- hexagonal Gd3TiSb5 (P63/mcm, hexagonal): PBE+U magnetic moment per atom 0.79 μ_B/atom
- trigonal CaZn3S3Se (P3m1, trigonal): DFT-PBEsol cell volume per atom 22.4 A^3/atom
- orthorhombic HfSnO4 (Cmmm, orthorhombic), +1.6% biaxial strain in the (001) plane: DFT-PBEsol calculated electronic band gap 2.16 eV
- rhombohedral Li4Au2SnPb (R3m, rhombohedral), on the lattice of Li4Au2GaPb: DFT (r2SCAN) N(E) within ~0.2 eV of E_F 0.233 states/eV per atom
- NbSe2, nanosheet, -2.4% biaxial strain in its plane: GFN1-xTB (tight binding) N(E) within ~0.2 eV of E_F 1.677 states/eV per atom, E_strained − E_unstrained 4.809 meV/atom, average in-plane stress (tensile positive) -0.755 N/m
- tetragonal VHfCN (P4/mmm, tetragonal): DFT-PBE (remark: doubtful) spin polarization around the Fermi energy 11.06 %, maximum local spin moment 0.221 μB
- Cs2Sn4Cl5Br5 (Cm): PET-OMAD-S (machine-learned potential) lowest Γ-point phonon frequency excluding acoustic modes (imaginary reported as negative) 16.13 1/cm
- Ge3SO6 (Cmcm), at 4 GPa: DFT-PBE calculated electronic band gap 2.64 eV
- AgInAsCl (I212121), -2% biaxial strain in the (001) plane: DFT-PBE lattice constant a 6.149 Å, b lattice parameter 6.577 Å, cell parameter along the c axis 11.56 Å, ρ_calc 4.730 g/cm³, nearest-neighbor distance averaged over all atoms 2.594 Å, shortest bond length from Ag to its first coordination sphere 2.535 Å
- BiVO4 (Cmmm): DFT-PBEsol compression modulus 163 GPa; vs experiment: BiVO4 (C2/c): bulk modulus 150 GPa
- tetragonal Zn3SeTe2 (I-4m2, tetragonal): DFT (r2SCAN) lowest Γ-point phonon frequency excluding acoustic modes (imaginary reported as negative) 55.33 1/cm
- trigonal Al3N2P (P3m1, trigonal): DFT (r2SCAN) formation energy -1.03 eV per atom
- Ba2ZrTiO6 (P4/mmm): DFT-PBE (remark: doubtful) harmonic average of the effective mass of holes over crystal directions 1.325 m0
- trigonal ordered AlP0.5As0.5 (P3m1, trigonal), +3% biaxial strain in the (0001) plane, other dimensions held: GFN1-xTB (tight binding) lowest Γ-point phonon frequency excluding acoustic modes (imaginary reported as negative) 74.08 1/cm
- hexagonal BP (P-6m2, hexagonal), started as P-6m2: MACE-MPA-0 (machine-learned potential) (remark: doubtful: it includes the strain energy of another functional's geometry) formation energy 0.01 eV per atom; vs experiment: BP (F-43m): formation enthalpy -115.5 kJ/mol (298 K, fluorine combustion calorimetry)
- trigonal MgCdSSe (P3m1, trigonal): vdW-DF-cx (remark: without LO-TO splitting) top zone-centre optical mode 327 1/cm
- rhombohedral Bi2Se3: DFT (LDA) cell volume per atom 27.3 A^3/atom; vs experiment: volume 28.38 Å³/atom (diffraction)
- orthorhombic ordered ZnSe0.6Te0.4 (Imm2, orthorhombic), +2% uniaxial strain along [001], other dimensions held: SevenNet-0 (machine-learned potential) E_strained − E_unstrained 2.088 meV/atom, longitudinal stress in uniaxial tension (+) or compression (−) 1.279 GPa
- Rh: DFT (r2SCAN) elastic stiffness c44 198.3 GPa, melting point 1901 K, Poisson's ratio (Voigt–Reuss–Hill average) 0.258, polycrystalline longitudinal sound velocity 6.357 km s⁻¹, v_t (polycrystal) 3.632 km s⁻¹, Θ_D (elastic) 501.3 K; vs experiment: C44 184.1 GPa (single crystal, 300 K), melting point 2236 K (cubic), Poisson's ratio 0.26 (fcc, 298 K, annealed), longitudinal speed of sound 6190 m/s (fcc, 293 K), transverse speed of sound 3.64 km/s (polycrystal), Debye temperature 512 K (compiled low-temperature limit)
- tetragonal VO2 (P42/mnm, tetragonal), on the lattice of SnO2: DFT (LDA) N(E) within ~0.2 eV of E_F 1.063 states/eV per atom, spin polarization around the Fermi energy 99.98 %, elastic stiffness c11 78.80 GPa, elastic stiffness c12 -35.42 GPa, elastic stiffness c13 66.77 GPa, elastic stiffness c33 175.7 GPa
- brookite TiO2 (Pbca, orthorhombic): DFT-PBEsol lattice constant a 5.127 Å, b lattice parameter 9.172 Å, cell parameter along the c axis 5.443 Å, ρ_calc 4.145 g/cm³, nearest-neighbor distance averaged over all atoms 1.879 Å; vs experiment: a = 5.145, b = 9.184, c = 5.447 Å (diffraction, on the paper's own axes), density 4.14 g/cm³ (brookite, printed as specific gravity)
- wurtzite MgO, on the lattice of ZnO: hybrid DFT (HSE06) calculated electronic band gap 5.31 eV; vs experiment: unstrained MgO (Fm-3m): band gap 7.8 eV
- HfSTe, nanosheet, +0.5% biaxial strain in its plane: DFT (LDA) E_strained − E_unstrained 0.060 meV/atom, average in-plane stress (tensile positive) 0.330 N/m
- orthorhombic Mo3ReS8 (Imm2, orthorhombic): revTPSS (remark: doubtful: it includes the strain energy of another functional's geometry) formation energy -0.73 eV per atom
- In3Al4P5As2 (Cm): PET-MAD-S 1.6+D3(BJ) (machine-learned potential) (remark: without LO-TO splitting) top zone-centre optical mode 441 1/cm
- trigonal Ti4Al2CN (P-3m1, trigonal): DFT-PBEsol cell volume per atom 13.3 A^3/atom
- MgZnO2 (P-6m2), -0.8% uniaxial strain along [0001]: PBEsol+D3(BJ) E_strained − E_unstrained 0.424 meV/atom, longitudinal stress in uniaxial tension (+) or compression (−) -1.553 GPa
- hexagonal VC (P63/mmc, hexagonal): PET-OMAD-S (machine-learned potential) (remark: without LO-TO splitting) top zone-centre optical mode 714 1/cm
- ilmenite-type LiNbO3, -1.2% biaxial strain in the (0001) plane: DFT-PBEsol (remark: without LO-TO splitting) top zone-centre optical mode 784 1/cm; vs experiment: unstrained LiNbO3 (R-3): highest zone-centre phonon 738 cm⁻¹ (powder, Raman scattering)
- NiAs-type ScTe, +3% biaxial strain in the (0001) plane, other dimensions held: DFT-PBE lowest Γ-point phonon frequency excluding acoustic modes (imaginary reported as negative) 108.1 1/cm
- tetragonal Ga2AlPAs2 (I-4m2, tetragonal): DFT-PBE (remark: doubtful: it includes the strain energy of another functional's geometry) formation energy -0.40 eV per atom
- cubic Zr3N4 (I-43d, cubic): HSE06@PBE calculated electronic band gap 2.73 eV; vs experiment: Zr3N4 (cubic (c-Zr3N4), I-43d): band gap 1.6 eV